| Crystal | Symmetry | Case | Functional | Remark | Result | lab value |
|---|---|---|---|---|---|---|
| chalcopyrite CuGaTe2 | No. 122 | under uniaxial strain of +1% in the [100] direction | HSE06 hybrid DFT | - | calculated Eg^dir 1.305 eV; strain energy 0.410 meV per atom; uniaxial stress (tension positive) 0.479 GPa | unstrained CuGaTe2 (I-42d): band gap = 1.2 eV |
| KSr2O6I | No. 148 | +1.5% equibiaxial strain in (11-20) | HSE06 hybrid DFT | doubtful: the cells may differ in a second way, such as a distortion that only some of them made, so their differences needn't come from the stated change | calculated Eg^dir 4.949 eV | - |
| MgS | No. 194 | lattice fixed to that of MgSe | mBJ | - | calculated Eg^dir 3.824 eV | - |
| ordered Al0.5Ga0.5N | No. 160 | +1.6% (0001) biaxial strain, out-of-plane dimension fixed | M06-HF | - | calculated Eg^dir 10.26 eV | - |
| Ba3InN3 | P63/m | on the lattice of Ba3GaN3 | DFT-LDA | - | calculated Eg^dir 0.532 eV | - |
| TeBr3 | No. 8 | P = 1 GPa | SCAN+rVV10 | - | calculated Eg^dir 2.285 eV | - |
| CsYBiH | No. 156 | lattice fixed to that of CsInBiH | SG4 | - | calculated Eg^dir 1.665 eV | - |
| ordered Hg0.5Zn0.5Se | No. 8 | P = 4 GPa | MN12-SX | - | calculated Eg^dir 1.005 eV | - |
| θ-Al2O3 | C2/m | +2.4% uniaxial strain along [100], other dimensions held | DFT (PBEsol) | - | calculated Eg^dir 4.600 eV | unstrained Al2O3 (sapphire, R-3c): band gap = 9.0 eV |
| In6AlAs6Sb | R3m | at 4 GPa | HISS+SOC | - | calculated Eg^dir 0.310 eV | - |
| Bi12SnO20 | No. 197 | under uniaxial strain of -2.4% in the [111] direction | DFT (PBEsol) | - | calculated Eg^dir 2.641 eV | - |
| Ca4Bi2O | No. 139 | shear strain of +3% between the [100] and [001] directions | HSE06 hybrid DFT | - | calculated Eg^dir 1.792 eV; strain energy 2.041 meV per atom; shear component of the stress tensor 0.820 GPa | - |
| MgZn3Se2Te2 | P3m1 | - | M06-SX | - | calculated Eg^dir 1.532 eV | - |
| LiO2Cl | No. 63 | P = 2 GPa | GW (G0W0@HSE06) | - | calculated Eg^dir 7.603 eV | - |
| BeCd2S3 | No. 164 | - | HSE06 hybrid DFT | - | calculated Eg^dir 2.014 eV | - |
| Al6NP4As | No. 156 | - | OFR2 | - | calculated Eg^dir 0.383 eV | - |
| Ca2AgO6I | No. 146 | under uniaxial strain of +4.5% in the [1-100] direction | HSE06 hybrid DFT | - | calculated Eg^dir 2.868 eV | - |
| MgCdO2 | R3m | - | M05-2X | - | calculated Eg^dir 5.247 eV | - |
| LiAuH2 | No. 166 | under uniaxial strain of -1.5% in the [0001] direction | SCAN | - | calculated Eg^dir 0.743 eV | - |
| Lu2C3N6 | No. 167 | under uniaxial strain of -0.8% in the [1-100] direction | DFT-LDA | - | calculated Eg^dir 3.972 eV | - |
| zinc-blende BeO | - | -1% equibiaxial strain in (110) | AM05 | - | calculated Eg^dir 7.686 eV | unstrained BeO (P63mc): band gap = 10.6 eV |
| Sn2HfSiO8 | No. 12 | - | HSE06 hybrid DFT | - | calculated Eg^dir 4.282 eV | - |
| ScNbO4 | No. 12 | - | LC-ωPBE | - | calculated Eg^dir 11.00 eV | ScNbO4 (P2/c): optical gap = 4.8 eV (from a fit with excitons, not a Tauc plot, at room temperature, by diffuse reflectance, on a powder) |
| Rb2CdF2Cl2 | I4/mmm | at 3 GPa | vdW-DF3-opt2 | - | calculated Eg^dir 4.031 eV | - |
| chalcopyrite AgGaSe2 | - | - | r2SCAN0 | - | calculated Eg^dir 2.299 eV | band gap = 1.83 eV (chalcopyrite, 300 K) |
| GaS | No. 58 | - | DSH | - | calculated Eg^dir 3.265 eV | GaS (P63/mmc): smallest direct gap = 2.92 eV (modulated reflectance at room temperature) |
| LiAg4H5 | No. 87 | - | HSE06 hybrid DFT | doubtful | calculated Eg^dir 1.666 eV | - |
| NaRbSeO4 | No. 82 | - | DD-r2SCANH | - | calculated Eg^dir 9.069 eV | - |
| CuAl3As2Te2 | No. 115 | lattice fixed to that of CuGa3As2Te2 | r2SCANh | - | calculated Eg^dir 1.698 eV | - |
| YTaO4 | No. 13 | lattice fixed to that of LaTaO4 | DD-RSH-CAM+SOC | - | calculated Eg^dir 7.246 eV | unstrained YTaO4 (C2/c): optical gap = 5.0 eV (single crystal, absorption edge from Tauc plots of polarized transmittance) |
| Li2CdSnS4 | I-42m | - | DFT (PBEsol) | - | calculated Eg^dir 1.836 eV | Li2CdSnS4 (orthorhombic, Pmn21): band gap = 3.26 eV |
| N2SeS2O2 | No. 15 | P = 0.5 GPa | HSE06+D3(BJ) | - | calculated Eg^dir 2.480 eV | - |